Computed values

| compound | symmetry | system | theory | result | observed |
|---|---|---|---|---|---|
| SnPt2O6 | C2/m | +1.5% shear strain between [001] and [010] | HSE06+D3 | computed bandgap energy 3.28 eV | - |
| monoclinic Sc4ZrS (scandium zirconium sulfide) | #15 | - | SCAN | average DOS within approximately ±0.4 eV of the Fermi level 0.967 states/eV per atom | - |
| rhombohedral In2Ga3Al2P7 (indium gallium aluminum phosphide) | #160 | ε_[1-100] = -0.75%, uniaxial | MACE-MPA-0 (machine-learned potential) | volume per atom 22.4 Å^3/atom | - |
| L10 NiFe | #123 | sheared by +2.25% between the [001] and [100] axes | SCAN+rVV10 | net magnetization 1.74 μ_B/atom | unstrained NiFe (alloy, Fm-3m): saturation moment per atom = 1.64 μB (magnetic induction) |
| tetragonal Nb7Ge (niobium germanide) | #139 | ε_[110] = +1.5%, uniaxial | SOGGA | average DOS within approximately ±0.2 eV of the Fermi level 1.146 states/eV per atom | - |
| tetragonal Ba2FeF6 (barium iron fluoride) | #139 | - | LDA | net magnetization 0.44 μ_B/atom | - |
| ScGaNb2O8 | P-1 | +4.5% biaxial strain in the (010) plane | r²SCAN | volume per atom 11.7 Å^3/atom | - |
| tetragonal BaPbTa2O6 (barium lead tantalum oxide) | #123 | - | WC | average DOS within approximately ±0.2 eV of the Fermi level 0.342 states/eV per atom | - |
| Pt5Ag3 | Amm2 | - | optPBE-vdW | computed bandgap energy 0.00 eV | - |
| trigonal Ti4SnSe6Te4 | #156 | - | SG4 | computed bandgap energy 0.00 eV | - |
| cubic Nb6WSi (niobium tungsten silicide) | #200 | - | BEEF-vdW | volume per atom 17.3 Å^3/atom | - |
| tetragonal Ba2CuFeO3S | #129 | under biaxial strain of -2.4% in the (100) plane | r²SCAN | net magnetization 0.61 μ_B/atom | - |